Calculated properties

With rSCAN, we obtain for NbWAl10 (R-3) (-1% uniaxial strain along [0001]) a calculated band-gap energy of 0.0 eV.
In experiments on unstrained BaTiO3 (R3m), the volume is 12.84 Å³/atom (diffraction). Calculations on rhombohedral BaTiO3 (R3m) (-1% uniaxial strain along [0001]) with MACE-MPA-0 (machine-learned potential) yield a mean atomic volume of 13 A^3/atom.
With PET-MAD-S 1.6 (machine-learned potential), we obtain for ilmenite CdO3Sn (+4.5% biaxial strain parallel to (11-20)) a strain energy of 32.48 meV/atom and a direction-averaged in-plane stress σ_ip (positive for tension) of 8.427 GPa.
Calculations on rhombohedral AsI3 (#148) (-1% axial strain in the [1-100] direction) with PET-MAD-S 1.6+D3(BJ) (machine-learned potential) yield a strain energy of 0.258 meV/atom and a tension-positive uniaxial stress of -0.236 GPa.
With DFT (PBEsol), we obtain for orthorhombic AuBa2S4Sb (#47) (pressure: 1.5 GPa) a mean atomic volume of 27 A^3/atom.
With DFT (PBEsol), we obtain for tetragonal CrO6S (#139) (pressure: 7.5 GPa) (remark: doubtful) a DOS within ~0.4 eV of E_F of 0.489 states/eV per atom.
Calculations on monoclinic NbO4Sb (#14) with DFT (r2SCAN) yield a formation enthalpy of -2.3 eV/atom.
Calculations on tetragonal HgSeTe2Zn2 (#119) with PBEsol+D3(BJ) yield a single-crystal elastic constant C13 of 46.29 GPa, a single-crystal elastic constant C33 of 65.14 GPa, a single-crystal elastic constant C44 of 22.10 GPa, a ν_VRH of 0.359, an isotropic aggregate V_P of 3.378 km/s and a polycrystalline shear wave velocity of 1.586 km/s.
Calculations on WPtSe4 (Pmn21) (on the lattice of WSnSe4) with PBEsol+SOC yield a DOS within ~0.4 eV of E_F of 0.565 states/eV per atom.
Calculations on a sheet of SnAsSe3 (+4.8% uniaxial strain in its plane, at right angles to a shortest lattice vector, other dimensions held) with HSE03 yield a calculated smallest direct gap of 1.261 eV.
Calculations on orthorhombic YSc2N3 (yttrium scandium nitride) (#71) (-0.5% axial strain in the [100] direction) with DFT (r2SCAN) yield a strain energy of 0.408 meV/atom and a tension-positive uniaxial stress of -1.829 GPa.
When GeMgO3 (Pbca) is measured, the optical gap is 5.68 eV (polycrystal, 295 K, diffuse reflectance). Calculations on GeMgO3 ilmenite with HSEsol yield a calculated band-gap energy of 5.8 eV.
Calculations on layered LiS2Ti (#164) with DFT (LDA) yield a DOS within ~0.2 eV of E_F of 0.470 states/eV per atom and an average band velocity magnitude at E_F of 4.032 10⁵ m/s.
With r2SCAN+SOC, we obtain for hexagonal intermetallic LaHg2 (#191) (-1% biaxial strain parallel to (0001)) a DOS within ~0.2 eV of E_F of 0.744 states/eV per atom and an average band velocity magnitude at E_F of 4.774 10⁵ m/s.
With DFT (PBEsol), we obtain for monoclinic W3Ti2Si4 (tungsten titanium silicide) (#12) a mean atomic volume of 14 A^3/atom.
As measured, Se (P21/c) has a volume of 30.13 Å³/atom (diffraction). Calculations on orthorhombic Se (#55) with DFT (PBE) yield a mean atomic volume of 26 A^3/atom.
With DFT (r2SCAN), we obtain for K2CrO3 (Cmce) a maximum local spin moment of 1.750 μB.
With DFT (PBE), we obtain for Ni2Ge (Pnma) (-1.5% biaxial strain in the (001) plane) an a of 5.079 Å, a unit-cell edge length b of 3.778 Å, a c-axis length of 7.386 Å, a crystallographic density D_x of 8.905 g/cc, an average nearest-neighbor distance of 2.380 Å and a smallest first-neighbour distance of nickel of 2.369 Å.
Calculations on Sc2AlGaO6 (R3) (+3.6% biaxial strain in the (0001) plane, other dimensions held) with hybrid DFT (HSE06) yield a calculated smallest direct gap of 5.179 eV.
With DFT (PBE), we obtain for rhombohedral Pb5Zr3Ti2O15 (lead zirconium titanium oxide) (#160) (+1.2% biaxial strain parallel to (0001)) a hole effective mass m_h* harmonically averaged over directions of 0.837 m₀, a strain energy of 3.018 meV/atom and a direction-averaged in-plane stress σ_ip (positive for tension) of 3.012 GPa.
With PET-OMAD-S (machine-learned potential), we obtain for VW3 (Cmmm) (+0.8% biaxial strain in the (010) plane) (remark: without LO-TO splitting) an ω_max(Γ) of 266 1/cm.
Calculations on orthorhombic ScTaO4 (scandium tantalum oxide) (#65) (-3% biaxial strain parallel to (100)) with DFT (PBE) yield a calculated smallest direct gap of 2.626 eV.
Calculations on tetragonal CdZnTiSe4 (cadmium zinc titanium selenide) (#82) (-1.5% biaxial strain parallel to (001)) with PET-OMAD-S (machine-learned potential) yield a strain energy of 1.997 meV/atom and a direction-averaged in-plane stress σ_ip (positive for tension) of -0.859 GPa.
With PBE+U, we obtain for BaVCr2O7 (Pmmn) a total magnetic moment per atom of 0.3 μB per atom.